trigonal TiSi2C3 (space group P3m1) by PET-MAD-S 1.6 (machine-learned potential) -> mean atomic volume 11.2 Å³/atom
trigonal NiPtAsI (space group P3m1) by GGA-PBE -> mean atomic volume 20.1 Å³/atom
MgY2Se4 (space group P-6m2) by PET-OMat-S (machine-learned potential) -> frequency of the lowest Γ-point optical mode (negative values denote imaginary frequencies) 30.03 cm^-1
orthorhombic ScAlTe2H2 (space group Pmm2), at 16 GPa by PET-OMat-S (machine-learned potential) (remark: doubtful: it relaxed to a cell whose proportions differ from the given one's by over 8%) -> mean atomic volume 14.0 Å³/atom
tetragonal Cs2Ge2Cl3Br3 (space group P-4m2) by GGA-PBEsol -> theoretical minimum direct band gap 0.802 eV
orthorhombic HfZrNb2N4 (space group Pmm2), -1% biaxial strain in the (001) plane by PET-OMat-S (machine-learned potential) -> energy relative to the unstrained structure 4.043 meV per atom, mean in-plane stress (negative in compression) -5.760 GPa
hexagonal WHfSe2Te2 (space group P-6m2) by rVV10 -> average DOS within approximately ±0.2 eV of the Fermi level 0.372 states/eV per atom
trigonal Ga3Al3N5P (space group P3m1) by r2SCAN+D4 -> average DOS within approximately ±0.4 eV of the Fermi level 0.034 states/eV per atom
tetragonal Ni2Al5 (space group I4/mmm), +2.4% uniaxial strain along [110] by GGA-PBEsol -> mean atomic volume 13.8 Å³/atom
monoclinic Y2TaNbO8 (space group P2), at 12 GPa by PBE0@PBE -> theoretical minimum direct band gap 6.638 eV
orthorhombic HfPtSi (space group Pnma), +1% biaxial strain in the (001) plane by GGA-PBEsol -> distance from hafnium to the furthest atom in its first coordination sphere 3.466 Å, out-of-plane strain normal to (001) -0.697 %
rhombohedral CaCo3VO8 (space group R-3m) by PBE+U -> E_f -1.89 eV/atom
orthorhombic LaNiHgSi (space group Cmmm), +1% biaxial strain in the (001) plane by PET-OMat-S (machine-learned potential) -> energy relative to the unstrained structure 1.712 meV per atom, mean in-plane stress (negative in compression) 1.271 GPa
trigonal W3MoS3Se5 (space group P3m1), -1.2% biaxial strain in the (0001) plane by CHGNet 0.3.0+D3(BJ) (machine-learned potential) -> energy relative to the unstrained structure 2.821 meV per atom, mean in-plane stress (negative in compression) -2.076 GPa
tetragonal potassium cobalt fluoride (space group P4/mmm), +0.8% uniaxial strain along [110] by GGA-PBEsol -> unit-cell edge length a 4.010 Å, unit-cell edge length c 8.105 Å, calculated density 3.950 g/cm3, average distance from each atom to its closest neighbor 2.172 Å, shortest bond length from F to its first coordination sphere 2.005 Å, distance from fluorine to the furthest atom in its first coordination sphere 2.026 Å; vs experiment: unstrained KCoF3 (cubic perovskite, Pm-3m): density = 3.821 g/cm³ (298 K, X-ray density)
tetragonal tungsten phosphide (space group I4_1md) by GGA-PBE -> mean atomic volume 14.6 Å³/atom; vs experiment: WP (Pnma): volume = 14.39 Å³/atom (diffraction)